[r2SCAN+rVV10] Y2Te5 in Cmcm: formation enthalpy = -1.21 eV/atom
[r2SCAN] Pt5AgSi in P4/mmm, (001) surface: surface energy per unit area = 1.59 J m-2
[r2SCAN] D019 Mn3Ga in P63/mmc: ρ_calc = 6.70 g/cm^3, decomposition energy (negative if stable) = 19 meV atom⁻¹, cohesive energy Ec = 3.28 eV/atom, electronic DOS g(EF) = 0.59 per eV per atom; vs experimental value: Mn3Ga (tetragonal, I4/mmm): density = 7184 kg/m³, or 7.184 g/cm³ (300 K, from X-ray cell)
[r2SCAN] CuPt5S8 in F-43m, (111) surface, another cut: surface energy per unit area = 0.65 J m-2
[r2SCAN] (01-11) Fe5Sn surface in P-3m1: work function Φ = 3.99 eV
[r2SCAN+rVV10] LaI2F in P63/mmc: formation enthalpy = -2.73 eV/atom
[r2SCAN+rVV10] CuCd4Zn3Sn8Sb16 in I-4: magnetization M = 0.00 μB per atom
[r2SCAN] copper indium selenide in P-4m2: atomic volume = 24.5 Å3/atom; vs experimental value: CuInSe2 (I-42d): volume = 24.24 Å³/atom (diffraction)
[r2SCAN] AlB2-type yttrium disilicide: magnetization M = 0.00 μB per atom
[r2SCAN] Li8Te2O9 in P-1: atomic volume = 10.6 Å3/atom
[r2SCAN] Cu2CdGeS4 in Pc: formation enthalpy = -0.52 eV/atom
[r2SCAN+U] perovskite samarium orthochromite (remark: 4f moments left out): magnetization M = 0.00 μB per atom